| crystal | symmetry | case | expt. | theory | remark | volume [Å³/atom] |
|---|---|---|---|---|---|---|
| CoGe | Pnma | - | - | DFT-PBE | - | 13.4 |
| rock-salt GeSe | Fm-3m | - | GeSe (Pnma): volume 22.57 Å³/atom (diffraction) | rev-vdW-DF2 | - | 22.4 |
| BaSrAl₈ | C2/m | - | - | PET-OMAD-S (machine-learned potential) | - | 22.3 |
| KB12Si | P4/mmm | - | - | DFT-PBEsol | - | 10.3 |
| Cs₂BaSnI₆ | P4/m | (001) plane strained biaxially by -0.5% | - | PET-MAD-S 1.6 (machine-learned potential) | - | 51.3 |
| TiMo₂ReTe₈ | P6̄m2 | under 3 GPa | - | rev-vdW-DF2 | - | 24.4 |
| IrPtNi₆Si₈ | Pm | (001) plane strained biaxially by +1.2% | - | GFN1-xTB (tight binding) | doubtful: it relaxed to a cell whose proportions differ from the given one's by over 8% | 14.5 |
| AgCo₂Al₃ | P2/m | - | - | PET-OMat-S (machine-learned potential) | - | 13.5 |